Calculated properties

Ag2HgSiTe4 in I-4 by r2SCAN+rVV10 -> cell volume per atom 31.0 Å³/atom
Cu2Mg28GaAlO32 in Cmmm by DFT (r2SCAN) -> r2SCAN-calculated ε_inf 3.27
Sc5O2 in C2/c by DFT (r2SCAN) -> magnetic moment per atom 0.00 Bohr magnetons per atom
ThCr2Si2-type LaCo2Si2 in I4/mmm by r2SCAN, from the Fermi surface -> average plasma frequency ωp 3.50 eV
Li2PbO3 in C2/c by DFT (r2SCAN) -> calculated bandgap energy 1.59 eV
Ba2PbO3 in P-1 by DFT (r2SCAN) -> volumetric mass density 6.54 g/cc, energy relative to competing phases 42 meV per atom, cohesive energy Ec 4.84 eV per atom
FeGa2F9 in P-3c1 by r2SCAN+rVV10 -> cell volume per atom 11.4 Å³/atom
Ag2Ga2SeS3 in C2 by DD-r2SCANH with spin-orbit coupling -> excess of the smallest direct bandgap over the fundamental bandgap at the DD-r2SCANH level 0.00 eV
Ba4AgAuO6 in Cmcm by DFT (r2SCAN) -> degree of flatness of the equilibrium particle shape 1.164, dominant facet family's share of the equilibrium crystal shape (ECS) area 26 %, Wulff-shape surface energy Σγ_hkl A_hkl/ΣA_hkl 0.72 J/m2, energy of formation for a particle 5 nanometres in size -1.984 eV per atom, sphericity Ψ of the equilibrium particle shape 0.91
Cu2HgSiTeS3 in Cm by HSE06 with spin-orbit coupling where it matters, averaged at 300 K, over all directions -> direction-averaged hole mass from HSE06 0.78 m_0
Bi16O16(BO2F)(SO3)7 in P1, without spin polarization by hybrid DFT (HSE06) -> heat of formation -1.26 eV per atom
V(SH)S in P21/m by DFT (r2SCAN) -> K0 32 GPa
La7ErNb24O72 in P1 by DFT (r2SCAN) -> volumetric mass density 5.18 g/cc, energy relative to competing phases 28 meV per atom
L12 TiPd3(110) in Pm-3m by DFT (r2SCAN) -> γ_surf 2.07 J/m2
YIn2Sn in P4/mmm by DFT (r2SCAN) -> average energy of a set of vacancies 0.55 eV
MgB7 in Imma by an optimally tuned hybrid -> calculated bandgap energy 2.25 eV [measured: band gap 1.9 eV (single crystal, UV-vis spectroscopy)]
HfTiTc in Imma by DFT (r2SCAN) -> volumetric mass density 10.30 g/cc, energy relative to competing phases 45 meV per atom, cohesive energy Ec 6.15 eV per atom, electronic DOS g(EF) 0.97 per eV per atom
Ba3Ag2S4 in C2/m by DFT (r2SCAN) -> volumetric mass density 5.22 g/cc, energy relative to competing phases 25 meV per atom, cohesive energy Ec 4.28 eV per atom
zinc-blende BP in F-43m, (110) surface by r2SCAN+rVV10 -> γ_surf 2.32 J/m2
TmAgMo2O8(10-2) in P2/c by DFT (r2SCAN) -> γ_surf 0.48 J/m2
Al17O21N3 in P1 by DFT (r2SCAN) -> shear modulus 133 GPa, Young's modulus 332 GPa
cubic Y2O3 by r2SCAN+U -> shear modulus 66 GPa, Young's modulus 173 GPa [measured: shear modulus 65.9 GPa (ceramic, dynamic elastic sphere resonance), Young's modulus 175 GPa (298 K)]
CaRh2Sn2 in P4/nmm by DFT (r2SCAN) -> magnetic moment per atom 0.00 Bohr magnetons per atom
Rb3In2Sb3 in Cmcm by r2SCAN+rVV10 -> calculated direct band gap 0.23 eV, calculated band gap in the presence of spin-orbit coupling 0.17 eV
CuCd2GaTe4 in I-42m by the study of doping limits (r2SCAN+rVV10, against HSE06's band edges) -> n-type Fermi-level pinning position below the conduction band edge 0.51 eV, p-type Fermi level limit above Ev 0.19 eV
SrAg2SiS4 in I-42m by G0W0 with spin-orbit coupling -> calculated bandgap energy 1.91 eV [measured: band gap 2.08 eV (tetragonal)]
NaNb2O4 in Pbcm, (010) surface, slab: large by RPBE -> DFT-RPBE H2O adsorption energy -0.74 eV
PrIr2Zn4 in P42/mnm by DFT (r2SCAN) -> shear modulus 23 GPa, Young's modulus 64 GPa
tetragonal SrHfO3 in I4/mcm, K on Sr's site by r2SCAN, against HSE06's band edges -> acceptor ionization energy ΔEA from the valence band edge 0.78 eV, distance of the deepest charge transition level from the closer band edge 0.78 eV
Y4ZrN5 in I4/mmm by DFT (r2SCAN) -> cell volume per atom 14.0 Å³/atom
K2Pb2O3 in I213, neutral Vac_O by r2SCAN+rVV10 -> net magnetic moment of the vacancy supercell relative to the pristine supercell 0.00 Bohr magnetons
LiCuIn2Te4 in I-4 by DFT (r2SCAN) -> shear modulus 16 GPa, Young's modulus 42 GPa